Calculated properties

With DFT (LDA), we obtain for Be3Mg2CdSe6 in C2 an enthalpy of formation of -0.85 eV per atom. Calculations on Ti2TaB6 in P6/mmm with DFT (PBEsol) yield a wavenumber of the lowest-lying optical phonon at the Brillouin zone centre (negative if imaginary) of 246.0 cm-1, a phonon-limited in-plane resistivity ρab at 300 K of 4.879 μΩ·cm, an e-ph resistivity at 300 K (I ∥ c) of 4.818 μΩ·cm, an electron-phonon coupling constant λ of 0.236 and a mean free path le of conduction electrons at 300 K of 20.83 nm. Calculations on Cs2KCo3Se6 in C2/m (+2.4% (100) biaxial strain, out-of-plane dimension fixed) with MACE-MPA-0 (machine-learned potential) yield a wavenumber of the lowest-lying optical phonon at the Brillouin zone centre (negative if imaginary) of 24.01 cm-1. Calculations on tetragonal strontium titanate in I4/mcm with DFT (r2SCAN) yield a V/N of 11.9 Å3/atom. Measurements on it find a volume of 11.84 Å³/atom (diffraction). With hybrid DFT (HSE06), we obtain for InAl5N6 in R3 a V/N of 11.1 Å3/atom. With DFT (PBEsol), we obtain for In3GaP3As in Pm (-0.75% biaxial strain in the (001) plane) a strain energy of 1.148 meV per atom and an average in-plane stress (σxx + σyy)/2 (tensile > 0) of -1.001 GPa. Calculations on CaBiO3 in R3 (at a pressure of 15 GPa) with DFT (r2SCAN) yield an a-axis length of 5.758 Å, a cell length c of 13.62 Å, a density ρ of 7.564 g/cm³, a mean nearest-neighbour distance of 2.120 Å, a distance from oxygen to the closest atom in its first coordination shell of 2.034 Å and a longest center-to-vertex distance in the O coordination polyhedron of 2.277 Å. With DFT (LDA), we obtain for In4Al2PSb5 in P3m1 a V/N of 30.4 Å3/atom. Calculations on VWCN in P3m1 (+0.8% uniaxial strain along [11-20]) with PET-OMat-S (machine-learned potential) yield a V/N of 9.8 Å3/atom. With DFT (PBEsol), we obtain for CaCrF6 in R-3m an enthalpy of formation of -2.96 eV per atom. With N12, we obtain for β-diniobium nitride a V/N of 13.1 Å3/atom. With DFT (r2SCAN), we obtain for Fe3Mo3Pt2 in R32 (remark: doubtful: it relaxed to a cell whose proportions differ from the given one's by over 8%; without LO-TO splitting) a highest phonon wavenumber at q = 0 (without LO–TO splitting) of 278 cm-1. With PBEsol+DMFT, we obtain for Ru5Ni in P4/mmm (on the lattice of Fe5Ni) a largest persistent d-electron local moment in the paramagnet of 0.138 μ_B, a max. d-shell μ_inst of 1.556 μ_B and a m*/m_band of 1.241. Calculations on Mg2ZnCdTe4 in I-4 with DFT (PBEsol) yield an enthalpy of formation of -0.60 eV per atom. Calculations on Ca2Mg2Ag3AuZn2 in C2 with MACE-MPA-0 (machine-learned potential) yield a largest normal-mode wavenumber at the simulation cell's Brillouin-zone center of 210.2 cm-1 and a ΔH_mix relative to CaMgAu2Zn (I-4m2) and CaMgAg2Zn (I-4m2) of -4.786 meV per atom. With DFT (PBEsol), we obtain for Nb5Mo3 in P4/mmm (at a pressure of 3 GPa) a V/N of 16.4 Å3/atom. Calculations on NaCuMgSnSe4 in I-4 with DFT (PBEsol) yield an elastic stiffness coefficient c13 of 38.10 GPa, an elastic stiffness coefficient c33 of 61.05 GPa, an elastic stiffness coefficient c44 of 11.25 GPa, a Poisson's ratio (Voigt–Reuss–Hill average) of 0.384, a vL (polycrystal) of 3.701 km/s and a polycrystalline transverse sound velocity of 1.608 km/s. Calculations on MgSc2GeO6 in P-3m1 with DFT (LDA) (remark: doubtful: the gap is so narrow that the bands may be crossed or inverted) yield a calculated lowest direct bandgap of 0.077 eV. With DFT (PBEsol), we obtain for Au2GeS3 in Cmc2_1 a calculated lowest direct bandgap of 1.056 eV. With DFT (LDA), we obtain for Ti3S3Se2Te in R3 (+3.6% uniaxial strain along [0001]) a density of states within about 0.2 eV of the Fermi energy of 0.354 states/eV per atom, a strain energy of 3.236 meV per atom and a uniaxial stress (tension positive) of 1.262 GPa. With mBEEF, we obtain for Mo2Si in I4/mcm ([100]–[001] shear strain: +1.8%) a density of states within about 0.2 eV of the Fermi energy of 0.728 states/eV per atom, a strain energy of 2.144 meV per atom and a τ of 2.683 GPa. With mTASK, we obtain for AuAsO2 in P21/m (+0.8% biaxial strain in the (001) plane) a calculated lowest direct bandgap of 2.486 eV. Calculations on magnesium nitride in P6_3/mmc (-2.25% (0001) biaxial strain, out-of-plane dimension fixed) with SG4 (remark: without LO-TO splitting) yield a highest phonon wavenumber at q = 0 (without LO–TO splitting) of 701 cm-1. With hybrid DFT (HSE06), we obtain for ordered Mg0.2Hg0.8O in I-4 an enthalpy of formation of -0.62 eV per atom.